Crystal & Space group & experiment & Functional & Calculated band gap [eV] \\
\hline
Cu$_{16}$RuMo$_{7}$O$_{32}$ & P1, no. 1 & - & r²SCAN & 0.34 \\
ferric niobate & C2/m, no. 12 & FeNbO4 (alloy, Pbcn): band gap = 2.08 eV (photoelectrochemical spectral response) & HSE & 3.70 \\
CuMgInTe$_{3}$ & I$\bar{4}$2d, no. 122 & - & HSE & 1.45 \\
LiSr$_{4}$Si$_{4}$N$_{8}$F & P4nc, no. 104 & - & DD-r2SCANH with spin-orbit coupling & 4.34 \\